DFT results

According to HSE06, Nb4ZrFe5 in P4/mmm (under 6 GPa pressure) has a magnetic moment of 0.64 μB/atom.
According to GGA-PBEsol, Fe5RhPt2 in I4/mmm has a magnetic moment of 1.82 μB/atom.
According to GGA-PBEsol, FeSn2 in Fddd (ferromagnetic configuration) has a magnetic moment of 0.52 μB/atom.
At the r²SCAN level, Mn4P3 in C2/m shows a magnetic moment of 1.60 μB/atom.
At the r²SCAN level, Fe3In in Pm-3n shows a magnetic moment of 1.98 μB/atom.
At the GGA-PBEsol level, Mn4FeRu3Ni4Sn4 in P-43m shows a magnetic moment of 1.14 μB/atom.
At the r²SCAN level, Zr4Ir2Co in R-3m (biaxial ε∥ = -2%, (0001) plane) shows a magnetic moment of 0.17 μB/atom.
According to BLYP, TiFe3Cd2 in P4/mmm (remark: doubtful) has a magnetic moment of 0.82 μB/atom.
According to GGA-PBEsol, Ta2WFe in P4/mmm (alternating spin-up and spin-down (001) planes) has a magnetic moment of 0.00 μB/atom.
At the GGA-PBEsol level, Cr4Co2CAs in P-3m1 (at the lattice parameters of Cr4Zn2CAs) shows a magnetic moment of 0.07 μB/atom.
At the HSE06 level, Cu2MoCl6 in R-3 shows a magnetic moment of 0.22 μB/atom.
At the r²SCAN level, CrCl3 in Pm-3m shows a magnetic moment of 0.75 μB/atom. When CrCl3 (rhombohedral low-temperature phase, R-3) is measured, the saturation moment per atom is 0.75 μB (in a saturating field, 2 K, magnetization).
According to GGA-PBEsol, Gd2Zn2In in P4/mbm (at the lattice parameters of Gd2Cu2In) has a magnetic moment of 3.00 μB/atom.
At the r²SCAN level, Mn2AgAl3 in P4/mmm (ε_[001] = -4.5%, uniaxial) shows a magnetic moment of 0.97 μB/atom.
At the r²SCAN level, HoFe3B2 in P6/mmm (remark: doubtful: a reported test of magnetic order or of stability may not show what is said of it) shows a magnetic moment of 1.45 μB/atom.
At the rSCAN level, NaBaVF6 in P312 (biaxially strained by +1% in the (0001) plane, cell otherwise fixed) shows a magnetic moment of 0.22 μB/atom.
At the rSCAN level, CoPt2Cu in P4/mmm shows a magnetic moment of 0.65 μB/atom.
According to GGA-PBEsol, Ta2CrFeRu2 in C2/m (ε_[100] = +3%, uniaxial) has a magnetic moment of 0.18 μB/atom.
At the PBEsol+SOC level, FeS in P-6m2 (at the lattice parameters of TiS) shows a magnetic moment of 1.41 μB/atom.
According to HSE06, TlMnOSe in P4/nmm has a magnetic moment of 0.99 μB/atom.
At the HSE06 level, CoGeF4 in C2/c shows a magnetic moment of 0.50 μB/atom.
According to GGA-PBEsol, Ni2Pt in P-3m1 (at the lattice parameters of Ir2Pt) has a magnetic moment of 0.57 μB/atom.
At the rSCAN level, CrRh4 in I4/m shows a magnetic moment of 0.35 μB/atom.
At the r²SCAN level, GdPdSn in P-62m shows a magnetic moment of 2.41 μB/atom.